orthorhombic nickel(II) niobate (NiNb₂O₆) (space group #65)
functional: HSE06
remark: not the ground state
magnetic moment: 0.22 Bohr magnetons per atom

PtNi3 (space group I4/mmm)
functional: optB88-vdW
magnetic moment: 0.58 Bohr magnetons per atom
lab value: Ni0.75Pt0.25 (alloy): saturation moment per atom = 0.44 μB

orthorhombic TiMnRh₂ (space group #47)
functional: MS0
magnetic moment: 0.00 Bohr magnetons per atom

double perovskite Sr₂CrTaO₆, (111)-layered antiferromagnetic order
functional: r2SCAN
magnetic moment: 0.00 Bohr magnetons per atom

Co5Si (space group Cmmm), spins ferromagnetic
functional: PBEsol
magnetic moment: 0.93 Bohr magnetons per atom

tetragonal MnCu₄ZnAlGa (space group #123)
functional: r2SCAN
magnetic moment: 0.46 Bohr magnetons per atom

FeRu4In5 (space group P4/mmm)
functional: PBEsol
magnetic moment: 0.23 Bohr magnetons per atom

Y2MnZrS6 (space group R3), spins up-up-down
functional: PBEsol
magnetic moment: 0.17 Bohr magnetons per atom

trigonal PbNi₂Br₆ (space group #162)
functional: rVV10
magnetic moment: 0.44 Bohr magnetons per atom

trigonal BaCuSO₆ (space group #149)
functional: r2SCAN
magnetic moment: 0.11 Bohr magnetons per atom

trigonal Mn₃NbAg₈ (space group #156), pressurized to 10 GPa
functional: r2SCAN
magnetic moment: 0.91 Bohr magnetons per atom

hexagonal U₂NiZnSn₂ (space group #187)
functional: HSE06
magnetic moment: 1.07 Bohr magnetons per atom

tetragonal Ti₂CoCu (space group #139)
functional: PBEsol
magnetic moment: 0.10 Bohr magnetons per atom

trigonal La₃TiAl₂O₉ (space group #164), (112̄0)-plane biaxial strain: -3%
functional: PBEsol
magnetic moment: 0.05 Bohr magnetons per atom

monoclinic TiMnO₄ (space group #14), (001)-plane biaxial strain: -1%
functional: HSE06
magnetic moment: 0.00 Bohr magnetons per atom

perovskite ScVO₃, -0.5% [010] uniaxial strain
functional: r2SCAN+D3(BJ)-ATM
magnetic moment: 0.40 Bohr magnetons per atom

TaCo (space group P4/mmm), on the lattice of TaPd
functional: HSE12s
magnetic moment: 0.78 Bohr magnetons per atom

tetragonal Cs₂FeBrF₆ (space group #139), ferromagnetic
functional: PBEsol+SOC
magnetic moment: 0.50 Bohr magnetons per atom

trigonal Ag₂CrO₂ (space group #164), 120-degree spiral spin configuration
functional: HSE06
magnetic moment: 0.00 Bohr magnetons per atom

tetragonal MoNi₉As₂ (space group #123), lattice parameters set to MoNi₉Sb₂ values
functional: r2SCAN
magnetic moment: 0.26 Bohr magnetons per atom

trirutile Ta₂VO₆, (001)-plane biaxial strain: +3%
functional: LDA
remark: not the ground state
magnetic moment: 0.33 Bohr magnetons per atom

orthorhombic vanadium(IV) oxide (VO₂) (space group #63)
functional: r2SCAN
magnetic moment: 0.33 Bohr magnetons per atom

tetragonal Fe₃Ni₂ (space group #123), uniaxial [100] strain of +1.6%, laterally clamped
functional: HSE06
remark: doubtful: the cells may be in different spin or electronic states, so their differences needn't come from the stated change
magnetic moment: 2.11 Bohr magnetons per atom
lab value: unstrained Fe0.6Ni0.4 (alloy, Fm-3m): saturation moment per atom = 1.78 μB (magnetisation)

monoclinic UCu₂P₂O₁₀ (space group #12), (010)-plane biaxial strain: +2%
functional: PBEsol+SOC
magnetic moment: 0.00 Bohr magnetons per atom

FeCo3 (space group Pm-3m)
functional: PBEsol+SOC
magnetic moment: 1.79 Bohr magnetons per atom

tetragonal UFe₂Ge₂ (space group #139)
functional: BEEF-vdW
magnetic moment: 0.29 Bohr magnetons per atom

Ba2LaRhO6 (space group C2/m)
functional: HSE06
magnetic moment: 0.20 Bohr magnetons per atom

tetragonal Co₅Ni₄ (space group #139)
functional: PBEsol
magnetic moment: 1.17 Bohr magnetons per atom

rhombohedral MnPd₂Al₄ (space group #166), (0001)-layered antiferromagnetic order
functional: r2SCAN
magnetic moment: 0.00 Bohr magnetons per atom

TiFe2Al (space group P4/mmm), -2.25% biaxial strain in the (100) plane
functional: PBEsol
magnetic moment: 0.14 Bohr magnetons per atom
lab value: unstrained TiFe2Al (phase not stated): saturation moment per atom = 0.0275 μB (4.2 K)

cubic TaFe₃ (space group #221)
functional: r2SCAN+SOC
magnetic moment: 1.21 Bohr magnetons per atom

monoclinic strontium iron niobate (Sr₂FeNbO₆) (space group #12), uniaxial [010] strain of +2.4%, laterally clamped
functional: HISS
remark: not the ground state
magnetic moment: 0.50 Bohr magnetons per atom